First-principles data

rev-vdW-DF2 gives La2GaSi3 (Pmm2, no. 25) (constrained to the Sr2GaSi3 lattice) a computed band gap of 0.00 eV. GGA-PBEsol predicts that CdPbSnSe3 (P3m1, no. 156) has an enthalpy of formation of -0.48 eV atom⁻¹. CAM-B3LYP predicts that TiOsAl2 (F-43m, no. 216) has a V/N of 14.1 Å^3/atom. MACE-MPA-0 (machine-learned potential) predicts that TaPd5 (C2/m, no. 12) (remark: without LO-TO splitting) has a highest optical phonon frequency at Γ of 197 cm-1. optB86b-vdW gives ZrSnSe2Te2 (C2/m) a density of electronic states g(E) within roughly 0.4 eV on either side of the Fermi level of 0.232 states/eV per atom. LDA gives In2B3AsBi4 (R3m, no. 160) an enthalpy of formation of 0.52 eV atom⁻¹. vdW-DF gives In3GaAlAs5 (R3m) (remark: doubtful: it includes the strain energy of another functional's geometry) an enthalpy of formation of -0.28 eV atom⁻¹. HSE06 predicts that ordered Ge0.5Si2.5N4 (F-43m, no. 216) (uniaxially strained by -1.6% along [111]) has a computed band gap of 4.64 eV. PET-OMat-S+D3(BJ) (machine-learned potential) predicts that In2Sb2S3Se3 (R3m, no. 160) (biaxial ε∥ = -2%, (0001) plane) has a strain-induced change in total energy of 6.741 meV/atom and an average of the two in-plane principal stresses (tension taken as positive) of -2.186 GPa. r²SCAN gives Zr5Co (P4/mmm, no. 123) a density ρ of 6.885 g/cm³, an average nearest-neighbour interatomic distance of 2.962 Å, a lattice parameter a of 3.219 Å, a unit-cell parameter c of 11.99 Å and a mean first-shell distance ⟨R⟩ for the Zr site of 3.136 Å. rVV10 predicts that HfZrTiS6 (Cm, no. 8) (uniaxially strained by +1.2% along [010]) has a V/N of 22.0 Å^3/atom. MACE-MPA-0 (machine-learned potential) predicts that AlSb3Nb4O16 (P1) has a V/N of 15.4 Å^3/atom. GGA-PBEsol gives Ir2PtCuAl2 (C2, no. 5) a bulk modulus of 236 GPa. GGA-PBEsol gives ordered Mg0.5Hg0.5S (P-4m2, no. 115) (uniaxially strained by -2% along [100]) a V/N of 23.8 Å^3/atom. LAK gives chalcopyrite BeGeN2 (biaxial ε∥ = +1.6%, (100) plane) a computed band gap of 4.05 eV. Measurements on unstrained BeGeN2 (Pmc21) find a band gap of 4.9 eV (powder, diffuse reflectance). r²SCAN predicts that IrNiSi4 (R-3m, no. 166) has an enthalpy of formation of -0.44 eV atom⁻¹. HSE06 gives GaAl3Sb3As (Pmm2) a minimum optical phonon frequency ω_min at the Γ point (imaginary modes negative) of 65.11 cm-1. TASK gives RbKZn2Sb2 (P-3m1, no. 164) a computed band gap of 1.53 eV. HSE06 predicts that Cs2AgTlCl4F2 (I4/mmm) (remark: doubtful: it includes the strain energy of another functional's geometry) has an excess enthalpy over a mechanical mixture of Fm-3m Cs2AgTlF6 and Fm-3m Cs2AgTlCl6 of 22.64 meV/atom. WC gives half-Heusler ZrIrAs (F-43m, no. 216) a V/N of 18.9 Å^3/atom. GGA-PBEsol predicts that Hf2GeN4 (I-42d, no. 122) has a static dielectric constant κ of 30.7. LDA predicts that Ni2SnSb (R-3m) (on the lattice of Au2SnSb) has a density of electronic states g(E) within roughly 0.2 eV on either side of the Fermi level of 0.714 states/eV per atom and an average vF of 5.224 10⁵ m/s. r²SCAN gives NiAu4Ag (P4/mmm, no. 123) (shear strain of +3% between the [100] and [001] directions) an average nearest-neighbour interatomic distance of 2.743 Å, a minimum distance from Ni to its nearest neighbors of 2.619 Å and a first-shell Ni bond distance (max.) of 2.903 Å. HSE06 predicts that RuPtZnAl (F-43m) has an elastic modulus C44 of 124.1 GPa, a ν (Hill average) of 0.270, a polycrystalline longitudinal sound velocity of 5.562 km/s, an aggregate shear-wave velocity VS of 3.123 km/s and a θD^el of 434.1 K.